| crystal | space group | system | method | remark | result | experiment |
|---|---|---|---|---|---|---|
| CdSbS2Br | C2/m | Si substituting for Sb, 25% Si | PBE+D3(BJ) | - | net spin moment of the cell 1 μB; largest spin moment on one atom 0.530 μB | - |
| ordered TiSi<sub>0.5</sub>Ge<sub>0.5</sub> (010) | Cmmm, orthorhombic | 8.6 Å film | PBEsol | - | work function 3.8 eV | - |
| ordered Mg<sub>0.5</sub>Zn<sub>0.5</sub>O | Cm, monoclinic | neutral O-site vacancy (next to 1 Mg and 3 Zn), under +3% of biaxial strain in the (11-20) plane, 32-atom cell, from the pure elements | LDA | doubtful: it includes the strain energy of another functional's geometry | defect formation energy 5.2 eV | - |
| ordered Sc<sub>0.5</sub>In<sub>0.25</sub>Al<sub>0.25</sub>N | P2/m, monoclinic | - | r²SCAN | - | lattice constant a 5.382 Å; lattice constant b 3.169 Å; lattice constant c 5.487 Å | - |
| HfZrO4 | P-421m | (001) surface, 12.9 Å film | HSE06@PBE | - | ionization energy 6.9 eV | - |
| TiSnSSe<sub>3</sub> | - | As at the S position in a sheet, 1 in 6 | PBEsol | - | work function 5.4 eV | - |
| ordered Cd<sub>0.375</sub>Mg<sub>0.125</sub>Zn<sub>0.5</sub>S<sub>0.625</sub>Se<sub>0.375</sub> | Cm, monoclinic | - | PET-MAD-S 1.6 (machine-learned potential) | - | bulk modulus 61 GPa | - |
| MoReS<sub>4</sub> | C2/m, monoclinic | - | LDA | - | density of states within about 0.4 eV of the Fermi level 0.409 states/eV per atom | - |
| CrSi2-type HfSn<sub>2</sub> (0001) | - | 7.6 Å film | r²SCAN | - | density of states within about 0.2 eV of the Fermi level 0.755 states/eV per atom | - |
| ordered Hf<sub>0.5</sub>Ti<sub>0.5</sub>MoO<sub>4</sub> | Pmmm, orthorhombic | - | PBEsol | - | net moment 0.3 μB/atom | - |
| Ni | Fm-3m | (111) surface, 6.1 Å film | PBE | - | mean distance to the nearest neighbour 2.462 Å; distance between the film's outermost nuclei 4.000 Å; shortest distance between two atoms 2.462 Å | - |
| InGa2P2As | Cm | (010) surface, 4.0 Å film | vdW-DF | - | electron affinity 3.5 eV | - |
| beta-Si3N4 | P63/m | neutral N vacancy (site 1 of 2), 28-atom cell | PBEsol | - | net spin moment of the cell 0.999 μB; largest spin moment on one atom 0.101 μB | - |
| ordered Ga<sub>0.5</sub>Al<sub>1.5</sub>BN<sub>3</sub> | Cm, monoclinic | neutral Al-site vacancy (site 2 of 3), 36-atom cell | PBE | - | mean outward shift of the defect site's first shell of neighbours 0.095 Å; largest shift of a host atom 0.217 Å | - |
| rubidium iron molybdate | P-3m1, trigonal | - | LDA | - | volume 15 Å³/atom | - |
| molybdenum ditelluride | - | As at the Te position in a sheet, 4.17% As | r²SCAN | doubtful | work function 5.1 eV | - |
| cubic cesium zirconium iodide (111) | - | 13.3 Å film | r²SCAN | - | surface energy 0.1 J/m2 | - |
| indium monotelluride | P6<sub>3</sub>/mmc, hexagonal | 2D form, 2 layers | PBE+D3(BJ) | - | mean distance to the nearest neighbour 2.825 Å; height between the outermost atoms 14.40 Å; mean spacing of the layers 8.799 Å | - |
| CrB-type vanadium monoboride | Cmcm, orthorhombic | - | LDA | - | density of states within about 0.2 eV of the Fermi level 0.312 states/eV per atom; mean Fermi velocity 3.845 10⁵ m/s | - |
| Ni<sub>2</sub>CuSn (100) | Ama2, orthorhombic | 6.4 Å film | PBEsol | - | surface energy 1.4 J/m2 | - |
| CdZn<sub>2</sub>Se<sub>3</sub> | P3m1, trigonal | neutral Cd-site vacancy (site 1 of 2), 48-atom cell | r²SCAN | - | calculated widest gap near the Fermi level 1.381 eV; calculated gap between filled and empty levels 0.000 eV | - |
| FeCo<sub>2</sub> | - | thin (0001)-oriented layer, about 12 Å thick ({111} on the underlying cubic axes), with Pd for the outermost Co | PBEsol | - | density of states within about 0.2 eV of the Fermi level 0.836 states/eV per atom; spin polarisation near the Fermi level -53.45 %; largest spin moment on one atom 2.731 μB | - |
| SnSi<sub>2</sub>Ge<sub>3</sub> | I-4m2, tetragonal | - | r²SCAN | - | energy of formation 0.1 eV/atom | - |
| NbGa3 | I4/mmm | - | PBEsol | - | lattice constant a 3.773 Å; lattice constant c 8.677 Å | a = 3.78, c = 8.71 Å (D022) |
| tellurium-I (0001) | - | 8.0 Å film | PBEsol | - | work function 5.0 eV | Te (P3121): work function = 4.95 eV |
| YbMg<sub>2</sub>Sb<sub>2</sub> (0001) | P-3m1, trigonal | 14.8 Å film | MACE-MPA-0+D3(BJ) (machine-learned potential) | - | surface energy 0.8 J/m2 | - |
| ordered Mg<sub>0.5</sub>Cd<sub>0.5</sub>SnO<sub>3</sub> | R3, rhombohedral | Ga at the Sn position (site 1 of 2), 1 in 8 | PBEsol | - | net spin moment of the cell 0.999 μB; largest spin moment on one atom 0.087 μB | - |
| beta-MoGe2 | I4/mmm | (001) surface, 12.3 Å film | PBEsol | - | surface energy 1.7 J/m2 | - |
| stishovite (SiO2) | P42/mnm | (110) surface, 9.0 Å film | PBE+D3 | - | ionization energy 7.8 eV | SiO2 (amorphous): ionisation energy = 9.4 eV |
| AlB<sub>5</sub>As<sub>6</sub> | Pm, monoclinic | neutral As-site vacancy (site 4 of 6), 24-atom cell | PBE | doubtful: the moment doesn't fit the electron count, so bands are partly filled on this k-mesh | net spin moment of the cell 0.536 μB; largest spin moment on one atom 0.036 μB | - |
| SrCa2AsBr3 | P4/mmm, #123 | - | LAK | - | energy of formation -2.1 eV/atom | - |
| gallium | - | thin (010)-oriented layer, about 12 Å thick, with Hg for the outermost Ga | PBE+D3(BJ) | - | density of states within about 0.2 eV of the Fermi level 0.556 states/eV per atom | - |